Computed values

When NbN (space group P$\bar{6}$2m) is calculated with r2SCAN (remark: metallic, and in good metals electrons carry most of the heat), the B/G is 1.69, the longitudinal speed of sound is 8.32 km s⁻¹, the transverse elastic wave velocity v$_t$ is 4.79 km s⁻¹, the average sound velocity is 5.31 km s⁻¹, the characteristic Debye temperature Θ is 702 K and the minimum lattice thermal conductivity is 2.0 W/(m·K). In experiments on NbN (hexagonal epsilon-NbN, P63/mmc), the longitudinal speed of sound is 8.77 km/s (ceramic, 300 K, ultrasonic interferometry), the transverse speed of sound is 4.91 km/s (ceramic, 300 K, ultrasonic interferometry) and the Debye temperature is 738 K (ceramic, 300 K, from elastic constants, ultrasonic interferometry).
When Sr4AsNTe (space group Cmcm) is calculated with r²SCAN+rVV10, the B/G is 1.55, the longitudinal speed of sound is 4.35 km s⁻¹, the transverse elastic wave velocity v$_t$ is 2.56 km s⁻¹, the average sound velocity is 2.84 km s⁻¹, the characteristic Debye temperature Θ is 274 K and the minimum lattice thermal conductivity is 0.55 W/(m·K).
When BiSb3 (space group R-3m) is calculated with r²SCAN+rVV10, the B/G is 1.64, the longitudinal speed of sound is 3.02 km s⁻¹, the transverse elastic wave velocity v$_t$ is 1.75 km s⁻¹, the average sound velocity is 1.94 km s⁻¹, the characteristic Debye temperature Θ is 182 K and the minimum lattice thermal conductivity is 0.36 W/(m·K).
We ran r2SCAN on MgPtAu$_2$ (space group I$\bar{4}$m2) (remark: metallic, and in good metals electrons carry most of the heat) and found that its B/G is 2.99, its longitudinal speed of sound is 3.78 km s⁻¹, its transverse elastic wave velocity v$_t$ is 1.82 km s⁻¹, its average sound velocity is 2.05 km s⁻¹, its characteristic Debye temperature Θ is 239 K and its minimum lattice thermal conductivity is 0.64 W/(m·K).
We ran r²SCAN+rVV10 on C$_{10}$H$_{11}$NO$_3$S (space group P$\bar{1}$) and found that its B/G is 1.96, its longitudinal speed of sound is 3.85 km s⁻¹, its transverse elastic wave velocity v$_t$ is 2.12 km s⁻¹, its average sound velocity is 2.37 km s⁻¹, its characteristic Debye temperature Θ is 336 K and its minimum lattice thermal conductivity is 1.0 W/(m·K).
We ran r2SCAN on Pd$_9$Sn$_2$Te (space group P4/mmm) (remark: metallic, and in good metals electrons carry most of the heat) and found that its B/G is 3.51, its longitudinal speed of sound is 4.38 km s⁻¹, its transverse elastic wave velocity v$_t$ is 1.99 km s⁻¹, its average sound velocity is 2.24 km s⁻¹, its characteristic Debye temperature Θ is 264 K and its minimum lattice thermal conductivity is 0.72 W/(m·K).
When Rb$_3$CuCl$_5$ (space group Ibam) is calculated with r²SCAN+rVV10, the B/G is 1.77, the longitudinal speed of sound is 3.06 km s⁻¹, the transverse elastic wave velocity v$_t$ is 1.73 km s⁻¹, the average sound velocity is 1.93 km s⁻¹, the characteristic Debye temperature Θ is 186 K and the minimum lattice thermal conductivity is 0.38 W/(m·K).
We ran r2SCAN on Dy$_3$CuGeS$_7$ (space group P6$_3$) and found that its B/G is 2.03, its longitudinal speed of sound is 4.42 km s⁻¹, its transverse elastic wave velocity v$_t$ is 2.41 km s⁻¹, its average sound velocity is 2.69 km s⁻¹, its characteristic Debye temperature Θ is 293 K and its minimum lattice thermal conductivity is 0.69 W/(m·K).